Calculated properties

* NiAuSnBi (P3m1), (11-20) surface, 8.4 Å film: optPBE-vdW density of states within about 0.2 eV of the Fermi energy 0.664 states/eV per atom
* SrCuAs (P63/mmc), (11-20) surface, 8.4 Å film: DFT (r2SCAN) IP 3.46 eV
* Ta7BiGa4C4 (Cm), close pair: DFT (PBEsol) minimum distance between the two bismuth atoms 3.104 Å
* FeCoNi4 (Pmm2): MEAM (force field) (remark: without LO-TO splitting) ω_max(Γ) 315 cm-1
* CrIrGa2 (Fm-3m), Al at the Ga position, 1 in 16: PET-OMat-S (machine-learned potential) substitution energy E_sub -0.65 eV
* Zr3VIn2C2 (P3m1), P at the C position (next to 3 V and 3 Zr), 1 in 8: SCAN+rVV10 degree of spin polarisation around EF -1.37 %, largest atomic spin magnetic moment 1.548 Bohr magnetons
* BeCN2 (I-4m2), (100) slab, 5.9 Å film: DFT (r2SCAN) electron affinity (EA) 1.68 eV
* CdHgZn2S4 (P-42m), Ag at the Zn position, 1 in 8: hybrid DFT (HSE06) (remark: doubtful: it includes the strain energy of another functional's geometry) substitution energy E_sub 2.80 eV
* HfSe3 (P21/m): MS0 density of states within about 0.4 eV of the Fermi energy 0.063 states/eV per atom
* V2HfTa2C5 (R3m), N substituting for C (next to 3 Hf and 3 Ta), 1 in 20: DFT (r2SCAN) density of states within about 0.4 eV of the Fermi energy 0.377 states/eV per atom
* Y2HfPt3Si4 (P-4m2), neutral Pt vacancy (8-fold site), 30-atom cell, from the pure elements: hybrid DFT (HSE06) (remark: doubtful: it includes the strain energy of another functional's geometry) formation energy E_f 3.65 eV
* Mg2Rh3Si (Cmmm): PET-OMAD-S (machine-learned potential) ΔHf -0.73 eV atom⁻¹
* PtPd2Ag3 (P-3m1): PET-OMat-S (machine-learned potential) elastic modulus C44 34.08 GPa, Poisson's ratio (Hill) 0.362
* CdO (P63mc), neutral O vacancy (site 1 of 2), 32-atom cell: DFT (r2SCAN) mean outward displacement of first-shell atoms from the defect site -0.199 Å, max. displacement of host atoms 0.319 Å
* TaWSe2Te2 (P3m1), neutral Te vacancy (site 3 of 4), 36-atom cell: rVV10 density of states within about 0.4 eV of the Fermi energy 0.455 states/eV per atom
* FePt5Zn4 (P4/mmm), (101) slab, 11.1 Å film: DFT (PBEsol) surface formation energy 2.09 J m⁻²
* HgIn4P4S (R3m), Se at the S position, 1 in 4: hybrid DFT (HSE06) substitution energy E_sub -0.02 eV
* SrTa3O6 (R3m): DFT (r2SCAN) unit cell dimension a 12.13 Å, c lattice constant 2.826 Å
* ScIn2AlGaN5 (Cm): DFT (PBEsol) ⟨ε∞⟩ 6.630, isotropically averaged refractive index n(λ → ∞) 2.575
* Co2GaGe (Fm-3m), (110) slab, 8.1 Å film: DFT (r2SCAN) (remark: doubtful) WF 4.68 eV
* MgZn3O4 (P21/m), (010) slab, 7.5 Å film: r²SCAN+D3(BJ) electron affinity (EA) 4.19 eV
* Pd5AgZn4 (P4/mmm), (110) slab, 8.2 Å film: AM05 (remark: doubtful: it includes the strain energy of another functional's geometry) surface formation energy 1.70 J m⁻²
* TaCrAlC, film with its surfaces parallel to the (10-10) planes, about 8 Å thick (on the ordered crystal's own axes): HISS calculated Eg 0.00 eV
* Mg2Sc2Ag3 (R-3m), (0001) slab, 21.3 Å film: DFT (PBEsol) surface formation energy 0.82 J m⁻²
* SrAg4In8 (C2/m), neutral In-on-Ag antisite defect, 26-atom cell, from the pure elements: SevenNet-l3i5 (machine-learned potential) formation energy E_f 0.23 eV
* Cd3HgSeS3 (Amm2): MS2 volume 26.4 Å³ per atom
* Co2PdAl3 (P4/mmm), (110) surface, 5.9 Å film: DFT (PBEsol) WF 4.84 eV
* Ta3TiCu6Ga2 (Cm): vdW-DF-C09 (remark: doubtful: it includes the strain energy of another functional's geometry) ΔHf 0.03 eV atom⁻¹
* Hf3Ti2Se8Te2, Cl at the Se position (site 1 of 8) in a sheet, 1 in 16: DFT (r2SCAN) substitution energy E_sub -0.72 eV
* K2Cu2SiC3 (I4mm): DFT (PBEsol) ΔHf 0.59 eV atom⁻¹
* karelianite (V2O3), (11-20) slab, 4.8 Å film: hybrid DFT (HSE06) (remark: doubtful) calculated Eg 0.21 eV; vs measured: bulk V2O3 (C2/c): band gap = 0.6 eV (at an unstated temperature)
* NaYTl2Cl6 (R-3), (11-20) slab, 11.3 Å film: rVV10 IP 6.96 eV